Computed values

Task: estimate the PET-OMAD-S+D3(BJ) (machine-learned potential) result for In₂TeSe (P6̄m2) (remark: without LO-TO splitting).
Answer: highest phonon wavenumber at q = 0 (without LO–TO splitting) 218 cm-1

Q: What does HSE give for Hf2Ti2Ru (R-3m) (remark: without LO-TO splitting)?
A: The highest phonon wavenumber at q = 0 (without LO–TO splitting) is 265 cm-1.

Task: estimate the r²SCAN result for BaAgAuF6 (C2) (+6.75% shear strain between [001] and [010]) (remark: without LO-TO splitting).
Answer: highest phonon wavenumber at q = 0 (without LO–TO splitting) 600 cm-1

Task: estimate the GGA-PBEsol result for Ni₂Sn (P4/nmm) (remark: without LO-TO splitting).
Answer: highest phonon wavenumber at q = 0 (without LO–TO splitting) 250 cm-1

Task: estimate the optPBE-vdW result for ReMoS3Te (P3m1) (remark: without LO-TO splitting).
Answer: highest phonon wavenumber at q = 0 (without LO–TO splitting) 437 cm-1

Task: estimate the r²SCAN result for Zn₈SeTe₇ (P3m1) (-3% equibiaxial strain in (101̄0), other strain components zero) (remark: without LO-TO splitting).
Answer: highest phonon wavenumber at q = 0 (without LO–TO splitting) 241 cm-1

Q: What does HSE give for HfWPt₄ (Pmmm) (remark: without LO-TO splitting)?
A: The highest phonon wavenumber at q = 0 (without LO–TO splitting) is 187 cm-1.

Q: What does HSE give for Hf2ZrAl3 (Cmmm) (on the lattice of Hf2ZrIn3) (remark: without LO-TO splitting)?
A: The highest phonon wavenumber at q = 0 (without LO–TO splitting) is 241 cm-1.

Task: estimate the MACE-MPA-0+D3(BJ) (machine-learned potential) result for CsBaGaCl₆ (P312) (remark: without LO-TO splitting).
Answer: highest phonon wavenumber at q = 0 (without LO–TO splitting) 267 cm-1

Q: What does GGA-PBEsol give for Ag₂CuSiTe₄ (I4̄2m) (+3% axial strain in the [001] direction) (remark: without LO-TO splitting)?
A: The highest phonon wavenumber at q = 0 (without LO–TO splitting) is 319 cm-1.

Q: What does GGA-PBEsol give for Zn6SeSTe4 (I222) (-1.6% biaxial strain in the (010) plane) (remark: without LO-TO splitting)?
A: The highest phonon wavenumber at q = 0 (without LO–TO splitting) is 282 cm-1.

Q: What does HSE give for Gd₃ScS (Pm3̄m) (remark: without LO-TO splitting)?
A: The highest phonon wavenumber at q = 0 (without LO–TO splitting) is 325 cm-1.

Q: What does HSE give for Ti₂Co₃Al (R3̄m) (remark: without LO-TO splitting)?
A: The highest phonon wavenumber at q = 0 (without LO–TO splitting) is 525 cm-1.

Q: What does r²SCAN give for scheelite-type sodium bismuth tungstate (I4̄) (remark: without LO-TO splitting)?
A: The highest phonon wavenumber at q = 0 (without LO–TO splitting) is 917 cm-1.
Experimentally, NaBiW2O8 (alloy, I41/a) has a highest zone-centre phonon of 910 cm⁻¹ (Raman).

Q: What does PET-OMAD-S+D3(BJ) (machine-learned potential) give for CsRbSe2 (Pmc21) (remark: without LO-TO splitting)?
A: The highest phonon wavenumber at q = 0 (without LO–TO splitting) is 254 cm-1.

Q: What does PET-OMat-S (machine-learned potential) give for TiIr (Cmcm) (remark: without LO-TO splitting)?
A: The highest phonon wavenumber at q = 0 (without LO–TO splitting) is 291 cm-1.